In experiments on unstrained Hf6NiSb2 (P-62m), a = 7.64, c = 3.641 Å (polycrystal, powder XRD).
Q: What does GGA-PBEsol give for Hf₆NiSb₂ [P6̄2m, no. 189] ((0001) in-plane biaxial strain of -1%)?
A: The lattice parameter a is 7.546 Å, the lattice parameter c is 3.608 Å, the ρ is 12.81 g cm⁻³, the average nearest-neighbor distance is 2.764 Å, the distance from nickel to the closest atom in its first coordination shell is 2.555 Å and the largest Ni–ligand distance in the first coordination shell is 2.555 Å.

Task: estimate the PET-OMat-S (machine-learned potential) result for Si8C3Ge5 [Cm].
Answer: atomic volume 17 Å³ per atom

Q: What does SCAN give for Ba2ZrTiO6 [Fm-3m] (at 20 GPa)?
A: The computed smallest direct gap is 3.047 eV.

Task: estimate the GFN1-xTB (tight binding) result for C₇GePb₂Si₆ [P3m1, no. 156] ((0001) in-plane biaxial strain of -2.4%).
Answer: electronic DOS in a window of about ±0.4 eV centered on the Fermi energy 0.218 states/eV per atom, E_strained − E_unstrained 17.19 meV atom⁻¹ and mean in-plane stress σ∥ (positive = tensile) -8.519 GPa